compound; symmetry; case; method; remark; result; measured
TeI4; I41/amd; -2.4% biaxial strain in the (001) plane; HSE06+D3; doubtful: the step to a band edge, which was taken from another method's bands, may not hold here; calculated Eg^dir 2.433 eV; -
C28H30O2S2; #2; -; r2SCAN+D3(BJ); -; calculated Eg^dir 0.908 eV; -
CuHg2AlSe4; I-42m; -; HSE; -; calculated Eg^dir 0.848 eV; -
GaSc2N3; #63; Cmcm order with 22% unlike pairs; HSE; -; calculated Eg^dir 2.810 eV; -
Cs2NiTeO6; #164; at 8 GPa; SG4; -; calculated Eg^dir 1.630 eV; -
Pb3MgSe4; #139; -; evGW@r2SCAN; -; "calculated Eg^dir 0.896 eV; median of the energy distribution of optical transitions 3.366 eV"; -
Mo2SSeTe2; P3m1; -; evGW0@PBEsol; -; calculated Eg^dir 0.679 eV; -
Hg3Zn4Te7; #160; R3m order with 43% unlike pairs; GW (G0W0@r2SCAN); -; calculated Eg^dir 0.965 eV; -
PbSnS2; #38; +2% biaxial strain in the (001) plane; HISS; doubtful: the k-points may have missed a band edge, or a crossing of bands; calculated Eg^dir 1.966 eV; -
monoclinic Ga2S3; -; +3.6% biaxial strain in the (001) plane; HSE; -; "calculated Eg^dir 2.938 eV; average in-plane stress (tensile positive) 1.770 GPa"; unstrained Ga2S3 (monoclinic, Cc): band gap 3.05 eV (single crystal, 300 K, thermoreflectance)
Ga4PAs3; Amm2; -; r²SCAN; -; calculated Eg^dir 1.207 eV; Ga4PAs3 (alloy, F-43m): band gap 1.72 eV (film, photoluminescence)
LaAg2InO2Se2; #99; -; PBE0; -; calculated Eg^dir 0.750 eV; -